{"formula": "Ta-Co compound TaCo", "sg": "P4/mmm, no. 123", "case": "on the lattice of TaPd", "xc": "OFR2", "theoretical energy gap [eV]": 0.00}
{"formula": "O8P2Zn3", "sg": "P-1, no. 2", "case": "-2.25% uniaxial strain along [010], other dimensions held", "xc": "G0W0+BSE", "refractive index at 589 nm including excitonic effects": 1.765}
{"formula": "Mg2Pb3S3Se2", "sg": "Imm2, no. 44", "case": "+2% biaxial strain in the (001) plane", "xc": "DFT-r2SCAN", "effective mass of electrons [m0]": 0.27}
{"formula": "matlockite-type BaFBr", "sg": "P4/nmm", "xc": "DFT-PBEsol", "lowest q = 0 optical phonon frequency ν_opt (minus sign if imaginary) [cm-1]": 73.28, "average ε∞": 3.360, "polarization-averaged long-wavelength refractive index": 1.833, "birefringence Δn (ne − no)": -0.024, "experiment": "refractive index = 1.738 (powder, at 589 nm, in the basal plane, grain immersion in white light)"}
{"formula": "molybdenum chromium antimonide MoCrSb4", "sg": "Cm, no. 8", "case": "+2.4% biaxial strain in the (001) plane", "xc": "DFT-HSE06", "density of electronic states g(E) within roughly 0.4 eV on either side of the Fermi level [states/eV per atom]": 0.318, "largest on-site spin moment [Bohr magnetons]": 3.582}
{"formula": "YCuZnGa2", "sg": "I4mm", "xc": "DFT-r2SCAN", "theoretical density [g/cm3]": 6.816, "average nearest-neighbor distance ⟨dNN⟩ [Å]": 2.531, "lattice constant a [Å]": 4.082, "unit-cell edge length c [Å]": 10.45, "average nearest-neighbor distance at the 8-coordinate Ga site [Å]": 2.692}
{"formula": "UCoGa5", "sg": "P4/mmm", "xc": "PET-OMat-S (machine-learned potential)", "atomic volume [Å3/atom]": 17.4, "experiment": "volume = 17.24 Å³/atom (diffraction)"}
{"formula": "bcc Ar", "sg": "Im-3m", "xc": "HSE06+D3", "remark": "doubtful", "directionally averaged hole effective mass (harmonic mean) [m0]": 3.574}
{"formula": "As2BaO8V", "sg": "C2/m, no. 12", "case": "at 10 GPa", "xc": "DFT-r2SCAN", "theoretical energy gap [eV]": 0.57}
{"formula": "Fe6CSi2", "sg": "P-62m", "case": "no spin", "xc": "r2SCAN+rVV10", "remark": "doubtful: it includes the strain energy of another functional's geometry", "total energy with respect to the ferromagnetically initialised solution [meV per Fe atom]": 557.8}
{"formula": "molybdenum tin selenide Mo15Sn2Se19", "sg": "R-3c, no. 167", "xc": "PET-MAD-S 1.6 (machine-learned potential)", "atomic volume [Å3/atom]": 22.5}
{"formula": "iridium fluoride IrF4", "sg": "Fdd2, no. 43", "case": "+0.5% biaxial strain in the (100) plane", "xc": "DFT-PBEsol", "atomic volume [Å3/atom]": 13.0}
{"formula": "C18H4F4N4Se4", "sg": "P-1, no. 2", "xc": "rVV10", "remark": "without LO-TO splitting", "highest-frequency Γ mode without LO–TO splitting [cm-1]": 3136}
{"formula": "hcp Cu", "sg": "P63/mmc", "case": "+1.5% biaxial strain in the (0001) plane", "xc": "DFT-PBEsol", "lowest q = 0 optical phonon frequency ν_opt (minus sign if imaginary) [cm-1]": 118.1}
{"formula": "Ruddlesden–Popper Cr3O10Sr4", "case": "+1.6% biaxial strain in the (001) plane", "xc": "DFT-HSE06", "remark": "not the ground state", "magnetic moment per atom [Bohr magnetons per atom]": 0.35}
{"formula": "LuAgSe2", "sg": "P-421m", "xc": "DFT-HSE06", "theoretical direct band gap [eV]": 1.952}